r2SCAN+rVV10 predicts that tetragonal RbCuTe2 in P4/nmm has a lowest plasma energy E_p over electric-field directions of 0.11 eV, a solar absorptance of a flat surface of 44 %, a LSPR quality factor −ε′/ε″ (λ = 633 nm) of 0.92 and a reflectance at 633 nm of 59 %.
GGA-PBEsol predicts that cubic PtZnSn in F-43m has a net magnetic moment μ of 0.00 μB/atom.
r2SCAN meta-GGA gives rhombohedral ordered Na0.5Li0.5TaO2 in R3m a net magnetic moment μ of 0.00 μB/atom.
r2SCAN+rVV10 gives cubic rubidium hexafluorogermanate in Fm-3m a pressure derivative of the average refractive index (dn/dP) of 14.32 10⁻³ per GPa, a largest stress-optical coefficient of 2.27 per TPa, a maximum acousto-optical figure of merit n⁶p²/(ρv³) for longitudinal sound waves of 4.83 10⁻¹⁵ s³/kg and a highest value of the Brillouin figure n⁷p²/(ρv) of 60.0 10⁻⁹ m² s/kg.
r2SCAN meta-GGA gives hexagonal SrGeO3 (strontium germanate) in P6_3/mmc a formation energy from the elements of -2.42 eV/atom.
r2SCAN meta-GGA gives Rb2GaCl7 in P21/m a density of 2.58 g/cm3, an energy above the convex hull of competing phases of 18 meV atom⁻¹ and a crystal binding energy relative to isolated atoms of 2.86 eV/atom.
r2SCAN meta-GGA gives rhombohedral TiWMoC3 in R3m a net magnetic moment μ of 0.00 μB/atom.
r2SCAN meta-GGA gives double perovskite Cs2NaScF6 an electronic part of the relative permittivity (ε_el) of 2.29, a lowest optical phonon frequency of 79 cm⁻¹ and a maximum vibrational wavenumber of 514 cm⁻¹.
r2SCAN meta-GGA gives tetragonal ScAgH in P4/nmm a formation energy from the elements of -0.50 eV/atom.
GW (G₀W₀@r2SCAN) predicts that cubic CaLa3ON3 in I-43m has a calculated bandgap of 1.32 eV.
r2SCAN, from the Fermi surface predicts that tetragonal FeRhIr4 in P4/mmm has an average unscreened plasma frequency of 5.77 eV.
r2SCAN+rVV10 predicts that trigonal SrMg2P2 in P-3m1 has a formation energy from the elements of -1.16 eV/atom.
a calculation of effective masses (r2SCAN on HSE06's structure, without spin-orbit coupling) gives tetragonal ThAgAsO in P4/nmm a mean hole effective mass m_h* of 0.23 m₀, a DOS effective mass of electrons m_de of 0.29 m₀, an electron effective mass in the lightest direction of 0.16 m₀, an electron effective mass in the heaviest direction of 1.10 m₀, a CB to CB+1 separation ΔE at the CBM k-point of 0.81 eV and a valence-band DOS effective mass of 0.50 m₀.
r2SCAN meta-GGA predicts that cubic NaBaAlH6 in F-43m has a net magnetic moment μ of 0.00 μB/atom.
HSE06 hybrid DFT predicts that In2GaPS2 in P3m1 has a calculated bandgap of 1.45 eV.
r2SCAN meta-GGA predicts that MnP-type ruthenium arsenide has a mean atomic volume of 15.2 Å³/atom.
r2SCAN meta-GGA gives orthorhombic KC8 (potassium graphite) in Pmmm a net magnetic moment μ of 0.00 μB/atom.
HSE06 hybrid DFT gives cubic ReTeS in F-43m a calculated smallest direct gap of 1.17 eV and a bandgap calculated with spin–orbit coupling (SOC) of 0.46 eV.
GGA-PBEsol predicts that tetragonal ZrCuSiP in P4/nmm has a ratio of the largest to the smallest principal resistivity of 2.54, a phonon-limited resistivity along the most conductive direction at 300 K of 12.70 uOhm cm, a ρ(300 K) for 8 nm × 8 nm wire of 51.2 uOhm cm, an electron momentum relaxation time at 300 K (Drude model) of 31.2 fs, an unscreened plasma energy ħω_p calculated with the PBEsol functional of 3.14 eV and a phonon-limited electrical resistivity at 77 K from the Ziman formula of 1.22 uOhm cm.
LDA against the same mixture predicts that tetragonal Sc2ZrIn in P4/mmm (compare: mixture) has a LDA energy relative to the mixture of competing phases of 21 meV atom⁻¹.
r2SCAN meta-GGA gives tetragonal SrHg2F6 in I4/mmm a calculated smallest direct gap of 2.39 eV.
r2SCAN+rVV10 predicts that orthorhombic Na2NiP2 in Cmcm (remark: without LO-TO splitting) has a highest phonon wavenumber at q = 0 (without LO–TO splitting) of 497 cm⁻¹.
r2SCAN meta-GGA predicts that thoreaulite (SnTa2O6) has a mean atomic volume of 13.0 Å³/atom. When SnTa2O6 (Cc) is measured, the volume is 12.85 Å³/atom (diffraction).
r2SCAN meta-GGA predicts that monoclinic Li5AlS4 in P2_1/m has an average electron effective mass of 0.51 m₀.
r2SCAN meta-GGA predicts that monoclinic CaZrF6 (calcium hexafluorozirconate) in C2/c (non-spin-polarized) has a density of 4.03 g/cm3 and a crystal binding energy relative to isolated atoms of 5.76 eV/atom.
r2SCAN meta-GGA gives rhombohedral BiCl3 (bismuth chloride) in R-3c a net magnetic moment μ of 0.00 μB/atom.
r2SCAN meta-GGA predicts that tetragonal ScZrCd in I4mm has an electrical resistivity of a square nanowire 8 nm wide at 300 K (r2SCAN) of 43.5 uOhm cm.
r2SCAN with independent particles and HSE06's gap, at 589 nm gives rhombohedral LiInHfBr6 in R3 (gap: HSE06, wavelength: 589, thickness: 500) a sub-direct-gap refractive index n(589 nm) of 2.10 and an optical birefringence at λ = 589 nm (provided ħω is below the direct bandgap) of 0.128.
HSE06 hybrid DFT predicts that tetragonal PbScO2F in P4mm has a calculated smallest direct gap of 3.85 eV.
r2SCAN meta-GGA predicts that NaCaYF6 in P3 has a formation energy from the elements of -4.09 eV/atom.
optB86b-vdW predicts that monoclinic PtTeICl in P2_1/m has a formation energy from the elements of -0.45 eV/atom.
PBEsol, quasi-harmonic to first order gives hexagonal YCuSi in P6_3/mmc an orientationally averaged linear TEC α at T = 300 K (GGA-PBEsol) of 8.9 10⁻⁶/K, a PBEsol mean coefficient of linear thermal expansion (CLTE) between 300 and 1000 K of 9.6 10⁻⁶/K, a Grüneisen γ (PBEsol, 300 K) of 1.19 and an isochoric thermal pressure coefficient at 300 K calculated with the PBEsol functional of 2.54 MPa/K.